Calculations on AuScF4 (R-3m, No. 166) with SevenNet-l3i5 (machine-learned potential) yield an elastic constant C11 of 85.31 GPa, an elastic constant C12 of 64.99 GPa, an elastic constant C13 of 45.57 GPa, an elastic constant C33 of 86.95 GPa and an elastic constant C44 of -149.3 GPa.
With PBE0@PBE, we obtain for SnGeS2 (Pmn2_1, No. 31) a calculated smallest valence-to-conduction band gap at the same k-point of 2.182 eV.
Experiment gives Co (cubic close-packed (fcc), nanocrystalline, Fm-3m) an ordered moment of 1.8 μB (film, 21.6 nm, for Co, 300 K, SQUID magnetometry). With r2SCAN meta-GGA, we obtain for face-centered cubic cobalt (+2.4% biaxial strain in the (001) plane, other dimensions held) a N(E) within ~0.2 eV of E_F of 0.665 states/eV per atom, a mean Fermi velocity ⟨v_F⟩ of 5.240 10⁵ m/s, a near-E_F spin polarization of -60.78 %, a maximum atom-resolved spin moment of 1.935 Bohr magnetons, a strain energy of 16.32 meV atom⁻¹ and a half-trace of the in-plane stress tensor (compression negative) of 9.774 GPa.
Calculations on Ag2ZnGeS4 (I-4, No. 82) (+0.75% biaxial strain in the (001) plane) with DFT-LDA yield a mean atomic volume of 20.2 Å³ per atom.
Calculations on ThSbTe (P4/nmm, No. 129) (-1% biaxial strain in the (100) plane) with r2SCAN meta-GGA yield a mean atomic volume of 30.0 Å³ per atom.
With PBE+D3(BJ), we obtain for Re2SSe3 (P3m1, No. 156) a bulk modulus B_0 of 47 GPa.
With DFT (PBE), we obtain for SeSi3O8 (C2, No. 5) a mean atomic volume of 14.9 Å³ per atom.
Calculations on GaAlP2 (R3m, No. 160) with PBEsol+SOC (remark: doubtful: the k-points may have missed a band edge, or a crossing of bands) yield an average electron effective mass of 0.39 m_0.
With DFT (PBE), we obtain for LiLu2ZnIn2 (P-6m2, No. 187) a calculated density of 8.110 g/cm3, a mean nearest-neighbor separation of 2.889 Å, a cell length a of 4.719 Å, a unit cell dimension c of 6.920 Å and a mean distance d_avg of the 14 nearest atoms from the Lu site of 3.261 Å.
Calculations on PdPtSbP (P3m1, No. 156) with DFT-LDA (remark: doubtful: it includes the strain energy of another functional's geometry) yield a formation enthalpy of -0.31 eV atom⁻¹.
With DFT (PBEsol), we obtain for a 2D sheet of BiSbS3 (remark: doubtful) an electron affinity (EA) of 5.33 eV.
Calculations on Be3SbBi (Pmm2) with PET-OMat-S (machine-learned potential) (remark: without LO-TO splitting) yield a highest optical phonon frequency at Γ of 449 cm^-1.
With DFT (PBEsol), we obtain for CuSn8Sb (C222, No. 21) a formation enthalpy of 0.02 eV atom⁻¹.
With DFT (PBE), we obtain for Cu2InGaSe4 (I-4) (+1.5% biaxial strain in the (100) plane) a strain energy of 2.018 meV atom⁻¹ and a half-trace of the in-plane stress tensor (compression negative) of 0.854 GPa.
With DFT-LDA, we obtain for BAlP2 (P-4m2) an elastic constant C33 of 241.5 GPa and an elastic constant C44 of 90.72 GPa.
With PET-OMat-S (machine-learned potential), we obtain for InGaAlN3 (P3m1) (+0.75% biaxial strain in the (11-20) plane) a mean atomic volume of 10.5 Å³ per atom.